When the V_{N}⁰ defect (site 2 of 8) in SnGe3Si2N8 (#6) (28-atom cell) is calculated with r2SCAN, the M_tot per cell is 0.958 μ_B and the largest local spin magnetic moment μ_spin is 0.082 μ_B.
We ran r2SCAN on Mg2LaNi(001) surface (#63) (8.2 Å film) and found that its D(E) averaged from about 0.2 eV below to about 0.2 eV above EF is 0.631 states/eV per atom.
We ran PBE on alpha-manganese telluride(11-20) surface (#194) (4.2 Å film) (remark: not the ground state) and found that its work function Φ is 4.8 eV. In the lab, MnTe (P63/mmc) shows a work function of 5.14 eV (film, UPS).
We ran PBE+D3(BJ) on the V_{Cl}⁰ defect (site 2 of 3) in Cs6Cl5Br (#65) (24-atom cell) and found that its calculated max. energy gap near EF is 3.720 eV and its calculated electronic gap between occupied and empty levels is 0.098 eV.
When the Bi_{Si} defect (site 2 of 2) in Si3GeO8 (#65) (1 in 6) is calculated with mBJ, the calculated max. energy gap near EF is 3.453 eV and the calculated electronic gap between occupied and empty levels is 0.522 eV.
We ran PBE on hexagonal manganese antimonide(10-10) surface (10.6 Å film) and found that its magnetization M is 1.7 Bohr magnetons per atom.
When a neutral Ti vacancy in HfTiNb2N4 (Pmm2) (32-atom cell) is calculated with PBE, the D(E) averaged from about 0.4 eV below to about 0.4 eV above EF is 0.374 states/eV per atom.
When MgCdSSe (#25) is calculated with PET-OMAD-S (machine-learned potential), the mean atomic volume is 25 A^3/atom.
When a 2D form of SnSSe (#8) (2 layers) is calculated with PBEsol+D3(BJ) (remark: doubtful), the electron affinity (EA) is 5.2 eV.
When the (11-20) surface of layered LiMoO2 (R-3m) (6.9 Å film) is calculated with LDA (remark: doubtful: it includes the strain energy of another functional's geometry), the specific surface energy is 2.3 J m⁻².
We ran MACE-MPA-0+D3(BJ) (machine-learned potential) on In2Al2N3P (#8) and found that its ΔHf is -0.6 eV atom⁻¹.
When Sc2TiSiO7 (#8) is calculated with B3LYP, the calculated max. energy gap near EF is 5.984 eV and the calculated electronic gap between occupied and empty levels is 5.984 eV.
We ran PBE on Si2GeSn(11-20) surface (#156) (8.2 Å film, hydrogen-capped) and found that its calculated band gap Eg is 1.3 eV.
When tantalum disilicide(001) surface (#139) (4.1 Å film) is calculated with BLYP, the calculated band gap Eg is 0.0 eV. Measurements on bulk TaSi2 (P6422) find a band gap of 0 eV (a metal, no gap).
When a sheet of orthorhombic GeS (Pnma) (3 layers) is calculated with LDA (remark: doubtful), the electron effective mass m* is 0.49 m_0.
We ran r2SCAN on Br substituting for O in TiO2 (P6222) (16.7% Br) and found that its M_tot per cell is 1 μ_B and its largest local spin magnetic moment μ_spin is 0.447 μ_B.
We ran PW91 on In3P2Sb(100) surface (#119) (4.3 Å film) (remark: doubtful: it includes the strain energy of another functional's geometry) and found that its specific surface energy is 0.4 J m⁻².
We ran PBEsol on Cs6KRbBr4I4 (#12) and found that its ΔHf is -1.8 eV atom⁻¹.
We ran PBE on the (110) surface of TiMoSi4 (F222) (6.1 Å film) and found that its mean NN distance is 2.448 angstrom, its height difference between the highest and lowest nuclei in the film is 5.559 angstrom and its smallest interatomic separation is 2.365 angstrom.
When antifluorite sodium selenide is calculated with LDA, the mean atomic volume is 25 A^3/atom. As measured, Na2Se (Fm-3m) has a volume of 26.31 Å³/atom (diffraction).
We ran MACE-MPA-0 (machine-learned potential) on full-Heusler Co2MnGa(110) surface (6.1 Å film) and found that its specific surface energy is 2.0 J m⁻².
When a sheet of In6Ga2Se6TeS is calculated with HSE06, the calculated band gap Eg is 2.3 eV.
When a neutral Zn vacancy in RbZn4As3 (P4/mmm) (32-atom cell) is calculated with r2SCAN, the average outward movement of the atoms coordinating the defect site is -0.022 angstrom and the largest atomic shift in the host crystal is 0.195 angstrom.
We ran PBEsol on the V_{Si}⁰ defect in SiGe2N4 (#11) (28-atom cell) and found that its calculated max. energy gap near EF is 2.070 eV and its calculated electronic gap between occupied and empty levels is 0.000 eV.